DFT results

| Formula | Space group | Case | Functional | Remark | Result | lab value |
|---|---|---|---|---|---|---|
| Sr2GaVN4 | P4mm | - | DFT (PBE) | doubtful: it includes the strain energy of another functional's geometry | E_form -0.68 eV per atom | - |
| cubic Sr2HfGeO6 | Fm-3m, no. 225 | - | PBEsol+U | - | bulk modulus K 181 GPa | - |
| trigonal MgHgTe2 | P3m1, no. 156 | - | DFT (PBEsol) | - | density 5.872 g cm⁻³; avg. NN distance rNN 2.798 Å; lattice constant a 4.587 Å; lattice parameter c 7.452 Å; avg. NN distance at the Te site (4 neighbors) 2.804 Å | - |
| rhombohedral Mg2GeSiO6 | R3, no. 146 | +2% equibiaxial strain in (0001), other strain components zero | rigid-ion Morse (force field) | - | E_strain 12.23 meV per atom; average in-plane normal stress (+ tensile, − compressive) 9.724 GPa | - |
| hexagonal TeSbBr | P-6m2, no. 187 | - | DFT (PBE) | doubtful: it includes the strain energy of another functional's geometry | E_form 0.10 eV per atom | - |
| wurtzite InP | P63mc, no. 186 | +2% equibiaxial strain in (0001) | Vashishta (force field) | - | mean atomic volume 26.5 Å3/atom | unstrained InP (F-43m): volume 25.03 Å³/atom (diffraction) |
| orthorhombic Mn3IrGe | P212121, no. 19 | - | DFT (PBE) | - | lattice constant a 6.522 Å; unit-cell parameter b 6.563 Å; lattice parameter c 6.603 Å | - |
| GdNi | Cmcm | -2.4% uniaxial strain along [001] | MACE-MPA-0 (machine-learned potential) | - | mean atomic volume 20.7 Å3/atom | unstrained GdNi (Cmcm): volume 20.62 Å³/atom (diffraction) |
| trigonal AgPd | P3m1, no. 156 | +1.2% equibiaxial strain in (11-20) | EAM (force field) | - | mean atomic volume 16.0 Å3/atom | - |
| monoclinic YScSi2O7 | C2, no. 5 | +1.6% equibiaxial strain in (100), other strain components zero | GW (G0W0@PBE) | - | calculated direct band gap 7.696 eV | - |
| BiVSe4 | P-6m2 | - | PBE+D3(BJ) | - | mean atomic volume 23.0 Å3/atom | - |
| rhombohedral SnSi4C5 | R3m, no. 160 | +2.4% equibiaxial strain in (10-10) | DFT (LDA) | - | average in-plane normal stress (+ tensile, − compressive) 11.01 GPa | - |
| Y2GeO5 | C2/c | +1.6% biaxial strain in the (001) plane | HSE06@PBE | - | calculated band gap 5.64 eV | - |
| Cs2PdI6 | Fm-3m | - | DFT (PBEsol) | - | softest optical mode frequency at q = 0 (negative if unstable) 31.27 1/cm | - |
| Sn2GePb | Pm | - | PET-OMat-S (machine-learned potential) | - | mean atomic volume 35.0 Å3/atom | - |
| orthorhombic Ta2Nb3C5 | Immm, no. 71 | uniaxial strain ε = -1.5% along [100] | DFT (PBEsol) | - | mean atomic volume 10.9 Å3/atom | - |
| trigonal Al3NPSb | P3m1, no. 156 | - | DFT (PBEsol) | - | mean atomic volume 18.9 Å3/atom | - |
| tetragonal SnCdO2 | P4/nmm, no. 129 | - | DFT (LDA) | - | calculated band gap 0.00 eV | - |
| hcp Co | P63/mmc, no. 194 | -4.5% equibiaxial strain in (0001) | SevenNet-l3i5 (machine-learned potential) | - | mean atomic volume 10.0 Å3/atom | unstrained Co (P63/mmc): volume 11.07 Å³/atom (diffraction) |
| hexagonal NbTi2MoS8 | P-6m2, no. 187 | +1.6% axial strain along [11-20] at fixed cross-section | PBE+D3(BJ) | - | avg. NN distance rNN 2.427 Å; smallest first-neighbour distance of niobium 2.456 Å; longest center-to-vertex distance in the Nb coordination polyhedron 2.466 Å | - |
| trigonal TaZrC | P3m1, no. 156 | - | MACE-MPA-0 (machine-learned potential) | - | mean atomic volume 15.1 Å3/atom | - |
| trigonal SnSi5C6 | P3m1, no. 156 | under an applied pressure of 6 GPa | PW91 | - | harmonic mean of the directional hole effective masses 0.625 mₑ | - |
| hexagonal FeVS2Se2 | P-6m2, no. 187 | - | rVV10 | - | density 4.903 g cm⁻³; avg. NN distance rNN 2.410 Å; lattice constant a 3.263 Å; lattice parameter c 12.08 Å; avg. NN distance at the V site (6 neighbors) 2.391 Å | - |
| monoclinic GdGaAl2O6 | Cm, no. 8 | - | DFT (PBEsol) | - | avg. NN distance at the Gd site (4 neighbors) 2.170 Å | - |
| AuAlMn2O6 | Pmm2 | at 5 GPa | DFT (PBEsol) | - | lattice constant a 3.231 Å; unit-cell parameter b 8.775 Å; lattice parameter c 3.677 Å; density 6.848 g cm⁻³; avg. NN distance rNN 1.883 Å; avg. NN distance at the Mn site (5 neighbors) 1.888 Å | - |
| hexagonal MnTe | P63/mmc, no. 194 | +3.6% equibiaxial strain in (0001), other strain components zero | DFT (LDA) | - | magnetic moment per atom 0.00 Bohr magnetons per atom | - |
| ZnSO4 | F-43m | - | DFT (LDA) | doubtful: it includes the strain energy of another functional's geometry | E_form -1.65 eV per atom | ZnSO4 (orthorhombic, Pnma): formation enthalpy -982.8 kJ/mol (298 K) |
| trigonal Ta2Nb3VN6 | P3m1, no. 156 | P3m1 configuration, 0% heteroatomic pairs | r2SCAN+rVV10 | doubtful: it includes the strain energy of another functional's geometry | E_form -1.42 eV per atom | - |
| tetragonal Cs2BaPbCl6 | P4/mmm, no. 123 | under an applied pressure of 2 GPa | DFT (PBE) | - | electron band mass 0.36 mₑ | - |
| Zn2SbBr | P3m1 | on the lattice of Zn2AsBr | PBE+D3(BJ) | - | D(E) averaged from about 0.2 eV below to about 0.2 eV above EF 0.153 states/eV per atom | - |
| orthorhombic BaCaHf2O6 | Pmm2, no. 25 | under an applied pressure of 6 GPa | DFT (PBEsol) | - | lattice constant a 4.070 Å; unit-cell parameter b 5.762 Å; lattice parameter c 5.824 Å; density 7.664 g cm⁻³; avg. NN distance rNN 2.136 Å; smallest first-neighbour distance of barium 2.826 Å | - |
| orthorhombic BeGeCTe | I212121, no. 24 | uniaxial strain ε = -2.4% along [100] | DFT (r2SCAN) | - | D(E) averaged from about 0.2 eV below to about 0.2 eV above EF 0.098 states/eV per atom; E_strain 3.131 meV per atom; uniaxial stress σ (positive in tension) -2.335 GPa | - |